First-principles data

When CdMg2O3 (C2/m) (+0.75% biaxial strain parallel to (100)) is calculated with LDA, the strain energy is 1.132 meV/atom and the average in-plane normal stress (+ tensile, − compressive) is 2.297 GPa. When AlMnLa2O6 (P4/mmm) (at 16 gigapascals) is calculated with SevenNet-0 (machine-learned potential), the cell volume per atom is 10.8 A^3/atom. Experiment gives MgGeO3 (C2/c) a volume of 10.88 Å³/atom (293 K, diffraction). We ran SevenNet-l3i5 (machine-learned potential) on MgGeO3 (I4/mcm) and found that its cell volume per atom is 9.9 A^3/atom. When WHfSi (F-43m) is calculated with MACE-MPA-0 (machine-learned potential), the softest optical mode frequency at q = 0 (negative if unstable) is 111.1 cm-1. We ran r²SCAN on Ga2Sc2Mg (P4/mbm) (+1.5% biaxial strain parallel to (001)) and found that its density of states within about 0.2 eV of the Fermi energy is 0.672 states/eV per atom. We ran r²SCAN on NbTi2ZrSi8 (Pmm2) and found that its theoretical bandgap is 0.00 eV. When NbSSe (P-6m2) is calculated with r2SCAN+rVV10, the theoretical bandgap is 0.00 eV. We ran vdW-DF on ReZrS4 (P-6m2) and found that its cell volume per atom is 21.8 A^3/atom. When Ta6CN2 (P-31m) (P-31m site ordering, fraction of unlike pairs = 33%) is calculated with PET-OMat-S (machine-learned potential), the G_Hill is 123.4 GPa, the Young's modulus E in the Hill approximation is 322.6 GPa, the maximum phonon frequency at Γ (simulation cell) is 664.9 cm-1, the configurational energy (P312 ordering taken as zero) is 11.19 meV/atom, the Poisson's ratio (Voigt–Reuss–Hill average) is 0.307 and the longitudinal sound speed in the polycrystalline material is 5.396 km/s. Experiment gives unstrained GaAs0.5Sb0.5 (alloy, F-43m) a band gap of 0.81 eV. We ran PBE+D3(BJ) on Ga2AsSb (Pmc21) (ε_[100] = +1%, uniaxial) and found that its theoretical bandgap is 0.00 eV. When NiHfSi4 (R-3m) is calculated with PBE, the theoretical bandgap is 0.00 eV. When tetragonal GaAgS2 (+1% biaxial strain parallel to (001)) is calculated with PBE+D3, the strain energy is 0.718 meV/atom and the average in-plane normal stress (+ tensile, − compressive) is 0.581 GPa. When MnSbO3 (C2/m) is calculated with PBE+U, the total magnetic moment per atom is 0.80 μB/atom. As measured, unstrained W2Zr (Fd-3m) has a volume of 18.36 Å³/atom (diffraction). We ran PBEsol on cubic Laves phase W2Zr (ε_[111] = +1.2%, uniaxial) and found that its cell volume per atom is 18.2 A^3/atom. When InPt3 (Pm-3m) is measured, the volume is 15.86 Å³/atom (diffraction). We ran PBE on Cu3Au-type InPt3 and found that its cell volume per atom is 16.6 A^3/atom. We ran PBE on AlGa4N5 (I-4m2) (-0.75% biaxial strain parallel to (100)) and found that its electron band mass is 0.19 m_0. We ran PBEsol on AlGaB2N4 (P3m1) and found that its bulk elastic modulus is 249 GPa. We ran MACE-MPA-0 (machine-learned potential) on GaIn2As3 (Cm) and found that its E_form is -0.27 eV per atom. When unstrained CsO2 (I4/mmm) is measured, the highest zone-centre phonon is 1137 cm⁻¹ (300 K, Raman). When tetragonal CsO2 (under biaxial strain of -3.6% in the (001) plane, other dimensions fixed) is calculated with PBEsol (remark: without LO-TO splitting), the maximum zone-center phonon frequency (no LO-TO splitting) is 1189 cm-1. We ran rev-vdW-DF2 on W3MoSe8 (Pmm2) and found that its cell volume per atom is 20.6 A^3/atom. When AlGaInP3 (P3m1) (ε_[1-100] = -0.75%, uniaxial) is calculated with PBE, the lattice parameter a is 3.978 Å, the c is 9.822 Å, the crystal density is 3.737 g/cm³, the mean nearest-neighbour distance is 2.405 Å, the minimum distance from P to its nearest neighbors is 2.373 Å and the longest P bond length in the first coordination shell is 2.576 Å. We ran r²SCAN on Al3Ga4ScN8 (Pm) and found that its cell volume per atom is 11.4 A^3/atom. We ran PBEsol on GeSiO4 (P21/c) and found that its lattice parameter a is 5.120 Å, its b-axis lattice constant is 4.322 Å, its c is 5.119 Å, its crystal density is 5.287 g/cm³, its mean nearest-neighbour distance is 1.787 Å and its lattice angle β of the conventional cell is 114.0 deg. We ran PBEsol on beta-Si3N4 (-1.6% biaxial strain parallel to (0001)) and found that its (0001) out-of-plane strain is 0.749 %. When Be3HgO4 (Amm2) is calculated with PBE+U, the theoretical bandgap is 1.22 eV. We ran PBEsol on Au3SnSb (P2/m) and found that its mean bond length between the Sn site and its 11 nearest neighbours is 3.180 Å. Experiment gives SnZnO3 (R-3) a band gap of 3.7 eV (powder, optical absorption). We ran HSE06@PBE on SnZnO3 (R32) and found that its theoretical bandgap is 2.99 eV. We ran rev-vdW-DF2 on TlBiRbCsCl6 (F-43m) (remark: without LO-TO splitting) and found that its maximum zone-center phonon frequency (no LO-TO splitting) is 262 cm-1. When a two-dimensional (2D) nanosheet of NbSe2 is calculated with LDA, the softest optical mode frequency at q = 0 (negative if unstable) is 130.6 cm-1. We ran HSE06@PBE on PtSnS4 (P3m1) (ε_[11-20] = -0.8%, uniaxial) (remark: doubtful: the k-points may have missed a band edge, or a crossing of bands) and found that its theoretical smallest valence-to-conduction band gap at the same k-point is 2.117 eV. When Mn2Cd2SeTe3 (Cm) is calculated with SevenNet-0+D3(BJ) (machine-learned potential), the E_form is -0.27 eV per atom. We ran EAM (force field) on TaAg (Cmmm) and found that its cell volume per atom is 18.1 A^3/atom.